Q: What does DFT (r2SCAN) give for tetragonal CaScHf2ON3 (P4/nmm)?
A: The cell volume per atom is 11.9 Å3/atom.

Task: estimate the DFT (r2SCAN) result for the (1-10) surface of Li7AlNb2O10 (P-1).
Answer: specific surface energy 0.97 J/m²

Q: What does DFT (PBEsol) give for monoclinic RbY3HfZrO9 (P21/m)?
A: The formation energy is -3.36 eV per atom.

Q: What does hybrid DFT (HSE06) give for orthorhombic ZrSn2 (Fddd)?
A: The formation energy is -0.31 eV per atom.

Task: estimate the r²SCAN+rVV10 result for rhombohedral BiSnTe3 (R3m).
Answer: bulk modulus B0 32 GPa

Task: estimate the DFT (r2SCAN) result for tetragonal MnCo4Al5 (P4/m).
Answer: volumetric mass density 5.94 g/cm^3, decomposition energy ΔEd (compound minus competing phases) 30 meV/atom, cohesive energy of the solid 4.47 eV per atom and DOS at the Fermi level 0.26 per eV per atom

Task: estimate the r²SCAN+rVV10 result for YAgSe (Pnma).
Answer: volumetric mass density 6.48 g/cm^3, decomposition energy ΔEd (compound minus competing phases) 248 meV/atom, cohesive energy of the solid 4.54 eV per atom and DOS at the Fermi level 0.03 per eV per atom

Task: estimate the DFT (r2SCAN) result for tetragonal LaCuSb2 (P4/nmm).
Answer: volumetric mass density 7.37 g/cm^3, decomposition energy ΔEd (compound minus competing phases) -12 meV/atom, cohesive energy of the solid 4.06 eV per atom and DOS at the Fermi level 0.37 per eV per atom

Q: What does DFT (r2SCAN) give for Ba3CaBe4(CN2)2N4 (P4/nbm)?
A: The bulk modulus B0 is 92 GPa.

Q: What does r²SCANh give for zinc-blende GaAs (F-43m)?
A: The calculated smallest direct band-gap energy Eg,dir is 1.49 eV, the bandgap calculated with spin–orbit coupling (SOC) is 1.38 eV, the volumetric mass density is 5.31 g/cm^3 and the decomposition energy ΔEd (compound minus competing phases) is -482 meV/atom.
Experiment gives GaAs (F-43m) a band gap of 1.4 eV (zincblende), a band gap of 1.42 eV (298 K, direct) and a density of 5.316 g/cm³ (zincblende, 300 K).

Q: What does r²SCAN+rVV10 give for AcO (P3m1)?
A: The formation energy is -3.00 eV per atom.

Q: What does r²SCAN+rVV10 give for tetragonal TaNb2Sb (P4/nmm)?
A: The net magnetic moment μ is 0.00 Bohr magnetons per atom.

Task: estimate the DFT (r2SCAN) result for tetragonal Fe9Al (P4/mmm).
Answer: net magnetic moment μ 2.33 Bohr magnetons per atom

Q: What does DFT (r2SCAN) give for monoclinic K5InMo4O16 (C2/c)?
A: The net magnetic moment μ is 0.00 Bohr magnetons per atom.

Q: What does DFT (r2SCAN) give for MoAl2 (Immm)?
A: The cell volume per atom is 15.0 Å3/atom.

Task: estimate the HSE06+D3 result for monoclinic HgHSF (P21/m).
Answer: cell volume per atom 18.8 Å3/atom

Task: estimate the PBE0 result for tetragonal YVO4 (I41/amd).
Answer: calculated band-gap energy 5.36 eV
Experiment gives it a band gap of 3.8 eV (zircon, single crystal, optical absorption and reflectance).

Task: estimate the r²SCAN+rVV10 result for the trigonal KNaNb2Te4 (0001) surface (P-3m1).
Answer: work function Φ 2.03 eV

Q: What does r²SCAN, with faces that a learned potential relaxed and DFT didn't give for tetragonal Fe5SiSb2 (I4/mcm)?
A: The nanoparticle formation energy ΔEf at a size of 5 nm, using slab models relaxed only with a machine-learned interatomic potential is 0.306 eV per atom.

Task: estimate the DFT (r2SCAN) result for cubic RaAcS2 (Fd-3m).
Answer: net magnetic moment μ 0.00 Bohr magnetons per atom

Q: What does rev-vdW-DF2 give for monoclinic Ge3As2Te6 (Cm)?
A: The interlayer slip barrier per unit area is 13.37 meV Å⁻².

Q: What does r²SCAN+U give for tetragonal Y2W2O7 (I41/a)?
A: The G is 90 GPa and the Young's modulus is 236 GPa.

Q: What does DFT (PBEsol) give for hexagonal Cu5S3 (P63/mmc)?
A: The volumetric mass density is 5.36 g/cm^3, the decomposition energy ΔEd (compound minus competing phases) is 69 meV/atom and the DOS at the Fermi level is 0.29 per eV per atom.

Q: What does DFT (r2SCAN) give for the L12 PaIr3 (110) surface?
A: The work function Φ is 4.00 eV.

Task: estimate the DFT (r2SCAN) result for the orthorhombic BeIr2O4 (010) surface (Pnma) (remark: may be polar).
Answer: specific surface energy 1.78 J/m²

Q: What does hybrid DFT (HSE06) give for Ca3Al2Ge3O12 garnet?
A: The cell volume per atom is 11.1 Å3/atom.

Q: What does G₀W₀@r²SCAN, before the exciton give for Na3As (P63cm)?
A: The one-shot GW bandgap before subtracting the exciton binding energy is 1.10 eV.

Q: What does the study of doping limits (r²SCAN, against HSE06's band edges) give for orthorhombic HgSO4 (Pmn21)?
A: The p-type pinning level E_pin − E_VBM is 0.84 eV and the EC − EF at the n-type doping limit is 0.40 eV.

Q: What does DFT (r2SCAN) give for Pt2Al (Pnma)?
A: The formation energy is -0.91 eV per atom.
In the lab, Pt2Al (Pmma) shows a formation enthalpy of -264 kJ/mol (quoted from the de Boer 1988 and Pretorius 1991 compilations).

Task: estimate the hybrid DFT (HSE06) result for Ga2SbS2 (P-3).
Answer: calculated smallest direct band-gap energy Eg,dir 1.49 eV and bandgap calculated with spin–orbit coupling (SOC) 1.25 eV

Q: What does DFT (r2SCAN) give for tetragonal Ca3InTe4 (P4/nmm)?
A: The formation energy is -1.52 eV per atom.

Q: What does r²SCAN+rVV10, averaged at 300 K give for monoclinic GeAs2O7 (P21/c)?
A: The average hole effective mass is 6.78 mₑ.